{"compound": "ZnSe", "space_group": "Fm-3m, #225", "measured": "ZnSe (F-43m): shear modulus 29.1 GPa, Young's modulus 70 GPa (CVD material), Poisson's ratio 0.28 (polycrystal, CVD)", "method": "PET-OMat-S (machine-learned potential)", "shear modulus (Hill average) [GPa]": 32.72, "Young's modulus (Hill average) [GPa]": 86.10, "elastic constant C11 [GPa]": 125.2, "elastic constant C12 [GPa]": 54.34, "elastic constant C44 [GPa]": 31.03, "Poisson's ratio (Hill average)": 0.316}
{"compound": "NiSe", "space_group": "Fm-3m, #225", "measured": "NiSe (P63/mmc): volume 15.55 Å³/atom (diffraction)", "method": "revTPSS", "volume [Å³/atom]": 14.9}
{"compound": "NiSi2", "space_group": "Fm-3m, #225", "system": "-3% axial strain along [110] at fixed cross-section", "method": "PET-MAD-S 1.6 (machine-learned potential)", "energy relative to the unstrained cell [meV/atom]": 11.05, "uniaxial stress, positive in tension [GPa]": -9.381}
{"compound": "VBr2", "space_group": "P-3m1, #164", "system": "at the lattice parameters of VI2", "method": "r²SCAN", "magnetic moment [μB/atom]": 1.00}
{"compound": "Hg3S2Se", "space_group": "C2, #5", "method": "MACE-MPA-0+D3(BJ) (machine-learned potential)", "volume [Å³/atom]": 24.8}
{"compound": "Cu2AlGaS4", "space_group": "I-4, #82", "system": "-2% (001) biaxial strain", "method": "GGA-PBE", "hole mass (harmonic mean over directions) [m_e]": 0.529, "energy relative to the unstrained cell [meV/atom]": 4.607, "mean in-plane stress, positive in tension [GPa]": -1.986}
{"compound": "PdTe2", "space_group": "Pa-3, #205", "measured": "PdTe2 (layered transition metal dichalcogenide, P-3m1): Debye temperature 212 K (single crystal, calorimetric, relaxation calorimetry)", "method": "PET-OMat-S (machine-learned potential)", "longitudinal speed of sound in a polycrystal [km/s]": 3.358, "transverse speed of sound in a polycrystal [km/s]": 1.532, "elastic Debye temperature [K]": 176.0}
{"compound": "Na2ZnS2", "space_group": "Ibam, #72", "method": "PBEsol+D3(BJ)", "electron effective mass [m_e]": 0.24}
{"compound": "In2AlAs3", "space_group": "Pm", "system": "+1.2% uniaxial strain along [100]", "method": "r²SCAN", "volume [Å³/atom]": 26.6}
{"compound": "LaB6", "space_group": "Pm-3m", "measured": "volume 10.26 Å³/atom (diffraction)", "method": "SevenNet-l3i5 (machine-learned potential)", "volume [Å³/atom]": 10.3}
{"compound": "ZnSiSe3", "space_group": "Cm, #8", "system": "under 1.5 GPa pressure", "method": "rVV10", "lattice constant a [Å]": 14.42, "lattice constant b [Å]": 3.600, "lattice constant c [Å]": 9.037, "density [g/cm³]": 4.698, "mean distance to the nearest neighbour [Å]": 2.392, "shortest distance from Si to its first shell of neighbours [Å]": 2.300}
{"compound": "NiAs-type CrSb", "space_group": "P63/mmc", "measured": "ordered moment 2.7 μB (for Cr, 298 K, neutron diffraction)", "method": "r²SCAN", "density of states within about 0.2 eV of the Fermi level [states/eV per atom]": 0.420, "mean Fermi velocity [10⁵ m/s]": 5.025, "spin polarisation near the Fermi level [%]": 70.24, "largest spin moment on one atom [μB]": 3.272}
{"compound": "CdCO3", "space_group": "R-3c, #167", "system": "at the lattice parameters of MgCO3", "method": "PW91", "calculated smallest direct gap [eV]": 4.431}
{"compound": "GeO2", "space_group": "C2/c, #15", "measured": "GeO2 (P42/mnm): volume 9.26 Å³/atom (diffraction)", "method": "PET-OMAD-S (machine-learned potential)", "volume [Å³/atom]": 15.9}
{"compound": "BaReO3", "space_group": "P63mc, #186", "method": "GGA-PBE", "density of states within about 0.2 eV of the Fermi level [states/eV per atom]": 0.474}
{"compound": "Hf2ZrSe4Te2", "space_group": "P3m1", "system": "+2% biaxial strain in the (0001) plane", "method": "r²SCAN+D3(BJ)", "density of states within about 0.2 eV of the Fermi level [states/eV per atom]": 0.181, "energy relative to the unstrained cell [meV/atom]": 6.710, "mean in-plane stress, positive in tension [GPa]": 2.089}
{"compound": "Heusler FeCo2In", "space_group": "Fm-3m, #225", "system": "under 9 GPa pressure", "method": "GGA-PBEsol", "mean Fermi velocity [10⁵ m/s]": 5.847, "largest spin moment on one atom [μB]": 2.759}
{"compound": "Sr2MgWO6", "space_group": "I4/m", "method": "GGA-PBE", "remark": "doubtful", "hole mass (harmonic mean over directions) [m_e]": 1.899}
{"compound": "rock-salt AgCl", "space_group": "Fm-3m", "system": "on the lattice of NaCl", "measured": "unstrained AgCl (Fm-3m): band gap 3.25 eV (indirect)", "method": "GW (G0W0 from LDA)", "calculated band gap [eV]": 2.49}
{"compound": "ZrTiMo4N6", "space_group": "P-3m1, #164", "method": "PET-OMAD-S (machine-learned potential)", "volume [Å³/atom]": 10.1}
{"compound": "Zr2P2ClBr", "system": "freestanding sheet, biaxial in-plane strain ε = -2%", "method": "r²SCAN", "remark": "doubtful", "work function [eV]": 3.93}
{"compound": "zinc-blende CdTe", "space_group": "F-43m, #216", "system": "+0.75% (001) biaxial strain", "method": "LDA", "lowest optical phonon at the zone centre (negative if imaginary) [cm⁻¹]": 149.0}
{"compound": "Ta2WMoP4", "space_group": "Pmm2", "method": "LDA", "density of states within about 0.2 eV of the Fermi level [states/eV per atom]": 0.445}
{"compound": "InGaMgO4", "space_group": "R3m, #160", "method": "PBE+D3(BJ)", "calculated smallest direct gap [eV]": 2.064}
{"compound": "HfTiTa2Si8", "space_group": "Pm, #6", "system": "-1.2% (001) biaxial strain", "method": "r²SCAN", "longest distance from Ti to its first shell of neighbours [Å]": 2.848, "strain normal to the (001) plane [%]": 1.092}
{"compound": "AgAsO3", "space_group": "R3m, #160", "method": "GGA-PBE", "remark": "doubtful", "mean electronic relative permittivity": 4.197, "long-wavelength refractive index (mean over directions)": 2.049}
{"compound": "Mn2CoNi", "space_group": "P4/mmm, #123", "method": "MACE-MPA-0 (machine-learned potential)", "bulk modulus [GPa]": 161}
{"compound": "MnFe3", "space_group": "Pm-3m", "method": "GGA-PBEsol", "remark": "doubtful", "formation energy [eV/atom]": 0.03}
{"compound": "TaNbSe5", "space_group": "Cm, #8", "system": "uniaxially strained by +3% along [001]", "method": "MACE-MPA-0 (machine-learned potential)", "volume [Å³/atom]": 34.8}
{"compound": "Ga5P2As3", "space_group": "R3m", "system": "on the lattice of In5P2As3", "measured": "unstrained GaAs0.6P0.4 (alloy, F-43m): band gap 1.91 eV (300 K)", "method": "HSE03", "calculated band gap [eV]": 0.00}
{"compound": "Ga2Al2N3As", "space_group": "Cm, #8", "system": "+2% (010) biaxial strain", "method": "LDA", "volume [Å³/atom]": 13.4}
{"compound": "α-MgH2", "space_group": "P42/mnm", "method": "LDA", "elastic constant C33 [GPa]": 140.4, "elastic constant C44 [GPa]": 38.33, "Poisson's ratio (Hill average)": 0.246, "longitudinal speed of sound in a polycrystal [km/s]": 8.174, "transverse speed of sound in a polycrystal [km/s]": 4.743, "elastic Debye temperature [K]": 734.2}